crystal & symmetry & functional & E_f [eV/atom] & measured \\
\hline
Li₂FeW₂O₈ & P-1 & r²SCAN+U & -2.23 & - \\
Sb & I-43m & r²SCAN+rVV10 & 0.29 & Sb (amorphous, IV, explosive): formation enthalpy 2.54 kcal/mol (298 K, relative to crystalline Sb III) \\
ordered CoGa₀.₅Al₀.₅ & P4/mmm & r2SCAN & -0.36 & - \\
CaSbO₂Cl & P2₁/m & r²SCAN+rVV10 & -2.34 & - \\
Nb5Te4 & I4/m & r2SCAN & -0.44 & - \\
Pt₅Al₃ & Pbam & r2SCAN & -0.96 & formation enthalpy -704 kJ/mol, or -0.9121 eV/atom (quoted from the de Boer and Pretorius compilations) \\
Ca₂Au₄Ga₃ & C2/m & r2SCAN & -0.56 & - \\
Li₂Cd₃O₄ & C2/m & r2SCAN & -1.46 & - \\
SrAl₂S₄ & Fddd & r2SCAN & -1.70 & - \\
Nb₄VS₈ & P6₃/mmc & r²SCAN+rVV10 & -1.39 & - \\
LaGdO₂ & R-3m & r2SCAN & -3.06 & - \\
TlBa₂CuHgO₅ & I4mm & r2SCAN & -1.55 & - \\
TaMnP & Pnma & r2SCAN & -0.78 & - \\
YNi3Si3 & I4/mmm & r2SCAN & -0.75 & - \\
KLiBaZnF₆ & F-43m & r2SCAN & -3.32 & - \\
Ca2NiSi & Amm2 & r2SCAN & -0.41 & - \\